{"formula": "Ga₃AlN₃As", "sg": "Cm, #8", "xc": "PBEsol", "density of electronic states g(E) within roughly 0.2 eV on either side of the Fermi level [states/eV per atom]": 0.065}
{"formula": "Al₂GaN₃", "sg": "P6₃mc, #186", "xc": "PBEsol", "average volume per atom [Å³ per atom]": 10.8}
{"formula": "Ga₄TeSeS₂", "sg": "P3m1, #156", "case": "-1% uniaxial strain along [1-100]", "xc": "PBE+D3(BJ)", "remark": "without LO-TO splitting", "highest phonon wavenumber at q = 0 (without LO–TO splitting) [cm-1]": 336}
{"formula": "VLaCa₂O₆", "sg": "P2₁/c, #14", "xc": "PBE+U", "maximum atom-resolved spin moment [Bohr magnetons]": 0.000}
{"formula": "low cristobalite (SiO₂)", "xc": "HSE06@PBE", "computed direct gap E_g,dir [eV]": 7.527, "experimental value": "SiO2 (P42/mnm): optical gap 8.75 eV (single crystal, 290 K, optical absorption threshold)"}
{"formula": "ZrVS4", "sg": "P-3m1", "case": "+1% biaxial strain in the (0001) plane, other dimensions held", "xc": "PBE+D3(BJ)", "remark": "doubtful", "density of electronic states g(E) within roughly 0.2 eV on either side of the Fermi level [states/eV per atom]": 0.312, "spin polarisation in the vicinity of the Fermi level [%]": 84.03}
{"formula": "WMoSe2Te2", "case": "sheet", "xc": "PBEsol", "lattice parameter a [Å]": 3.330, "b lattice parameter [Å]": 6.082, "avg. NN distance r_NN [Å]": 2.598, "vertical distance between the top and bottom atoms [Å]": 3.937}
{"formula": "zinc-blende GaP", "xc": "RPBE+D3", "computed direct gap E_g,dir [eV]": 1.682, "experimental value": "smallest direct gap 2.78 eV (zincblende, 300 K, at zone centre)"}
{"formula": "GaBP₂", "sg": "P3m1, #156", "case": "+2% uniaxial strain along [0001]", "xc": "HSE06@PBE", "computed direct gap E_g,dir [eV]": 1.873}
{"formula": "LiCsH₄SO₅", "sg": "Cm, #8", "case": "+3% biaxial strain in the (001) plane", "xc": "PBE", "E_strained − E_unstrained [meV/atom]": 2.736, "⟨σ_∥⟩ (tension positive) [GPa]": 1.317}
{"formula": "SnCs₂Br₂I₄", "sg": "Imm2, #44", "case": "-1.6% uniaxial strain along [001]", "xc": "PBE", "E_strained − E_unstrained [meV/atom]": 0.406, "axial stress under uniaxial loading (tensile positive) [GPa]": -0.173}
{"formula": "Ta₃Sr₂NaO₁₀", "sg": "P4/mmm, #123", "xc": "B3LYP", "computed direct gap E_g,dir [eV]": 4.252}
{"formula": "hcp Sc", "xc": "PBE", "average volume per atom [Å³ per atom]": 24.7, "experimental value": "volume 24.81 Å³/atom (diffraction)"}
{"formula": "Al₂In₂As₂SbP", "sg": "Pm, #6", "xc": "PBE", "lattice parameter a [Å]": 6.012, "b lattice parameter [Å]": 4.251, "unit-cell edge length c [Å]": 8.510, "density [g cm⁻³]": 4.476, "avg. NN distance r_NN [Å]": 2.524, "conventional unit-cell parameter β [deg]": 90.31}
{"formula": "tetragonal WSi₂", "sg": "I4/mmm, #139", "case": "-2.4% biaxial strain in the (001) plane", "xc": "PBEsol", "remark": "doubtful: differences from other cells or methods may come from unequal k-meshes, smearings or other settings; without LO-TO splitting", "highest phonon wavenumber at q = 0 (without LO–TO splitting) [cm-1]": 443, "experimental value": "WSi2 (I4/mmm): highest zone-centre phonon 450 cm⁻¹ (film, Raman scattering)"}
{"formula": "CrMo₂Sc", "sg": "P2/m, #10", "xc": "PBE", "remark": "without LO-TO splitting", "highest phonon wavenumber at q = 0 (without LO–TO splitting) [cm-1]": 282}